Simulation summary

KAsSeTe (R3m) by r2SCAN (remark: doubtful) => directional harmonic mean hole mass ⟨1/m<sub>h</sub>*⟩⁻¹ 1.142 m_0
Mg<sub>2</sub>N<sub>3</sub>Ta (C2/c), -1.5% strain applied along the [010] axis by r2SCAN => directional harmonic mean hole mass ⟨1/m<sub>h</sub>*⟩⁻¹ 0.607 m_0, strain energy 1.030 meV/atom, uniaxial stress (tension positive) -1.657 GPa
BeHg<sub>2</sub>MgTe<sub>4</sub> (P3m1) by PBEsol+D3(BJ) (remark: doubtful: the gap is so narrow that the bands may be inverted) => directional harmonic mean hole mass ⟨1/m<sub>h</sub>*⟩⁻¹ 0.082 m_0
corundum-type indium(III) oxide (R-3c), sheared by +4.5% between the [1-100] and [11-20] axes by PBEsol (remark: doubtful) => directional harmonic mean hole mass ⟨1/m<sub>h</sub>*⟩⁻¹ 1.484 m_0
CCl<sub>6</sub>In<sub>4</sub>O (R3m) by r²SCAN+D3(BJ) (remark: doubtful) => directional harmonic mean hole mass ⟨1/m<sub>h</sub>*⟩⁻¹ 1.053 m_0
C<sub>3</sub>H<sub>6</sub>N<sub>8</sub> (P-1), biaxially strained by +2% in the (001) plane, cell otherwise fixed by rVV10 (remark: doubtful) => directional harmonic mean hole mass ⟨1/m<sub>h</sub>*⟩⁻¹ 2.989 m_0
C<sub>7</sub>H<sub>11</sub>NO<sub>5</sub> (P-1), +2% strain applied along the [010] axis by HSE06+D3(BJ) (remark: doubtful) => directional harmonic mean hole mass ⟨1/m<sub>h</sub>*⟩⁻¹ 6.693 m_0
AgAlGeO<sub>4</sub> (I-4), under biaxial strain of +2.4% in the (001) plane by PBEsol (remark: doubtful) => directional harmonic mean hole mass ⟨1/m<sub>h</sub>*⟩⁻¹ 4.605 m_0
NiAs-type MgTe (P63/mmc), +1% uniaxial strain along [11-20] by PBEsol => directional harmonic mean hole mass ⟨1/m<sub>h</sub>*⟩⁻¹ 0.288 m_0, strain energy 0.472 meV/atom, uniaxial stress (tension positive) 0.592 GPa
Ni<sub>2</sub>O<sub>6</sub>TaV (R3) by HSE06 => directional harmonic mean hole mass ⟨1/m<sub>h</sub>*⟩⁻¹ 2.792 m_0, maximum local spin moment 1.726 μB
Ge<sub>4</sub>P<sub>4</sub>Ru (P1), -2.25% [100] uniaxial strain, lateral dimensions fixed by r2SCAN => directional harmonic mean hole mass ⟨1/m<sub>h</sub>*⟩⁻¹ 1.075 m_0, strain energy 6.050 meV/atom, uniaxial stress (tension positive) -4.596 GPa
Sr3Y2Cu2O5Se2 (I4/mmm) by r2SCAN => directional harmonic mean hole mass ⟨1/m<sub>h</sub>*⟩⁻¹ 1.031 m_0
AlCu<sub>2</sub>GaS<sub>4</sub> (I-4), +3% strain applied along the [110] axis by r2SCAN => directional harmonic mean hole mass ⟨1/m<sub>h</sub>*⟩⁻¹ 0.696 m_0, strain energy 5.028 meV/atom, uniaxial stress (tension positive) 2.979 GPa
CuGa2PS2 (I-4m2), +4.5% uniaxial strain along [001], other dimensions held by AM05 => directional harmonic mean hole mass ⟨1/m<sub>h</sub>*⟩⁻¹ 0.257 m_0, strain energy 13.38 meV/atom, uniaxial stress (tension positive) 4.945 GPa
chalcopyrite copper gallium telluride by r2SCAN => directional harmonic mean hole mass ⟨1/m<sub>h</sub>*⟩⁻¹ 0.171 m_0 [experiment: CuGaTe2 (I-42d): hole mass = 0.65 m_e (powder, doped, 300 K, density-of-states mass from measured Seebeck and Hall data)]
CCsFO<sub>3</sub>Sr (P-6m2), under biaxial strain of -1% in the (11-20) plane by r2SCAN (remark: doubtful) => directional harmonic mean hole mass ⟨1/m<sub>h</sub>*⟩⁻¹ 2.112 m_0
Cd<sub>2</sub>CuGaS<sub>4</sub> (I-42m), -1.5% strain applied along the [001] axis by PBEsol => directional harmonic mean hole mass ⟨1/m<sub>h</sub>*⟩⁻¹ 0.395 m_0, strain energy 0.674 meV/atom, uniaxial stress (tension positive) -0.631 GPa
alpha-Zn2V2O7 (C2/c), at 3 GPa by PBEsol => directional harmonic mean hole mass ⟨1/m<sub>h</sub>*⟩⁻¹ 1.845 m_0
C<sub>2</sub>H<sub>8</sub>FN<sub>4</sub>O<sub>4</sub>P (Cc), -2.4% [001] uniaxial strain, lateral dimensions fixed by HSE06+D3 (remark: doubtful) => directional harmonic mean hole mass ⟨1/m<sub>h</sub>*⟩⁻¹ 8.635 m_0
BaYO6I (P312) by PBEsol+U => directional harmonic mean hole mass ⟨1/m<sub>h</sub>*⟩⁻¹ 1.473 m_0
Rb2ZnHgF6 (Fm-3m) by LDA (remark: doubtful) => directional harmonic mean hole mass ⟨1/m<sub>h</sub>*⟩⁻¹ 0.901 m_0
C3H12InN (R3m) by LDA (remark: doubtful) => directional harmonic mean hole mass ⟨1/m<sub>h</sub>*⟩⁻¹ 2.346 m_0
C<sub>2</sub>H<sub>18</sub>CdN<sub>2</sub>O<sub>12</sub>S<sub>2</sub> (P-1) by rVV10 (remark: doubtful) => directional harmonic mean hole mass ⟨1/m<sub>h</sub>*⟩⁻¹ 3.951 m_0
AlMgNbOs (F-43m) by HSE06 (remark: doubtful) => directional harmonic mean hole mass ⟨1/m<sub>h</sub>*⟩⁻¹ 0.457 m_0